Computed values

formula	symmetry	system	method	remark	result	expt.
hexagonal titanium monosulfide (TiS)	P-6m2	-	MACE-MPA-0 (machine-learned potential)	-	volume 15.0 Å³/atom	TiS (R-3m): volume 14.86 Å³/atom (diffraction)
orthorhombic HZO (HfZrO4)	Cmmm	neutral zirconium vacancy defect, 24-atom cell	DFT-PBE	doubtful	total magnetic moment per cell 3.997 μ_B	-
potassium chloride (KCl)	-	neutral potassium interstitial, 32-atom cell	DFT-PBE	doubtful: the moment doesn't fit the electron count, so bands are partly filled on this k-mesh	total magnetic moment per cell 0.744 μ_B; max. atomic spin moment m_s 0.009 μ_B	-
hexagonal tungsten arsenide WAs	P6_3mc	-	r²SCAN+rVV10	doubtful: it includes the strain energy of another functional's geometry	formation energy 0.51 eV per atom	-
tetragonal titanium niobium oxide TiNbO4(100) surface	I-4m2	3.9 Å film	DFT-PBE	-	surface energy γ 0.48 J m-2	-
monoclinic tungsten molybdenum sulfide W2MoS6	Cm	nanosheet, 1 layer	PBE+D3(BJ)	-	ionisation energy 5.73 eV	-
cubic gallium indium nitride GaIn3N4	P-43m	neutral indium vacancy defect, 32-atom cell	DFT-PBE	-	total magnetic moment per cell 3.001 μ_B; max. atomic spin moment m_s 0.464 μ_B	-
orthorhombic calcium manganite (CaMnO3)	Pnma	(100)-oriented surface, 5.3 Å film	LAK	not the ground state	max. atomic spin moment m_s 2.776 μ_B	-
AlInB10As12	Cm	-	PET-OMat-S (machine-learned potential)	-	B_0 105 GPa	-
Rh	Fm-3m	(001) surface, 7.7 Å film	DFT-PBE	-	mean nearest-neighbour distance 2.657 Å; vertical distance between the film's topmost and bottommost nuclei 5.621 Å; minimum distance between any two atoms 2.657 Å	-
tetragonal intermetallic FeCoNi(100) surface	I4mm	3.7 Å film	DFT-PBEsol	-	density of electronic states g(E) within roughly 0.2 eV on either side of the Fermi level 1.215 states/eV per atom; spin polarization P close to the Fermi level -73.67 %; max. atomic spin moment m_s 2.804 μ_B	-
rock-salt yttrium nitride(001) surface	Fm-3m	9.7 Å film	DFT-PBEsol	-	calculated bandgap 0.15 eV	bulk YN (Fm-3m): band gap 1.5 eV
WMoC	I-4m2	(100) surface, 8.6 Å film	DFT-PBE	-	density of electronic states g(E) within roughly 0.2 eV on either side of the Fermi level 0.633 states/eV per atom	-
monoclinic In3Se2S	Cm	-	PET-OMat-S+D3(BJ) (machine-learned potential)	without LO-TO splitting	highest-frequency Γ mode without LO–TO splitting 286 1/cm	-
orthorhombic potassium gold sulfide KAuS	Cmcm	-	WC	-	calculated lowest direct bandgap 2.259 eV	-
trigonal Cd3S2Se(11-20) surface	P-3m1	3.9 Å film	DFT (LDA)	-	calculated bandgap 0.94 eV	-
orthorhombic gadolinium scandium silicide GdScSi2(010) surface	Amm2	12.5 Å film	DFT (r2SCAN)	doubtful: it includes the strain energy of another functional's geometry	surface energy γ 1.65 J m-2	-
monoclinic Pd2TeS3(001) surface	P2_1	18.6 Å film	DFT (r2SCAN)	doubtful: the cells may differ in a second way, such as a distortion that only some of them made, so their differences needn't come from the stated change	E_vac − E_F 4.85 eV	-
orthorhombic ZnGeAsP	I2_12_12_1	-	PET-OMat-S (machine-learned potential)	-	enthalpy of mixing ΔH_mix from the I-42d end members ZnGeAs2 and ZnGeP2 8.521 meV per atom	-
rhombohedral magnesium indium aluminum oxide Mg2InAl3O8	R-3m	neutral aluminum vacancy defect, 28-atom cell	DFT-PBEsol	-	avg. 1NN radial relaxation around the defect (+ outward, − inward) 0.208 Å; displacement d_max of the most displaced host atom 0.300 Å	-
orthorhombic GeS	Pnma	sheet, 1 layer	PBE0@PBE	-	calculated bandgap 2.97 eV	GeS (Pnma): band gap 1.6 eV (nanostructure, 60 layers, absorption edge)
CsCl-type TiCo(110) surface	-	8.4 Å film	DFT-PBE	-	surface energy γ 1.83 J m-2	-
trigonal Ga2SeS	P3m1	-	DFT (LDA)	-	calculated lowest direct bandgap 1.096 eV	-
cubic Sc3BTl	Pm-3m	-	DFT (LDA)	doubtful	density of electronic states g(E) within roughly 0.4 eV on either side of the Fermi level 0.808 states/eV per atom	-
orthorhombic cobalt tungsten phosphide CoWP	Pnma	nickel-for-cobalt substitution, 1 in 8	DFT-PBE	-	energy of substitution 0.39 eV	-
orthorhombic ruthenium tantalum niobium oxide Ru2TaNbO8	Immm	-	DFT (LDA)	doubtful: it includes the strain energy of another functional's geometry	formation energy -2.23 eV per atom	-
ZrTiN2	P4/mmm	(110) surface, 6.7 Å film	DFT (r2SCAN)	-	density of electronic states g(E) within roughly 0.2 eV on either side of the Fermi level 0.422 states/eV per atom	-
γ′-GaNi3(111) surface	-	4.1 Å film	DFT-PBEsol	-	total magnetic moment per atom 0.28 Bohr magnetons per atom	-
Si5C2Ge3	R3m	-	DFT-PBEsol	-	unit-cell edge length a 3.553 Å; lattice parameter c 44.83 Å	-
corundum-type indium oxide(0001) surface	-	12.3 Å film	MACE-MPA-0+D3(BJ) (machine-learned potential)	-	surface energy γ 1.47 J m-2	-
monoclinic intermetallic Co4Pd3(100) surface	C2/m	15.6 Å film	optB86b-vdW	doubtful: it includes the strain energy of another functional's geometry	surface energy γ 2.30 J m-2	-
monoclinic intermetallic NiCu	C2/m	-	r²SCAN+rVV10	doubtful	density of electronic states g(E) within roughly 0.2 eV on either side of the Fermi level 0.990 states/eV per atom	-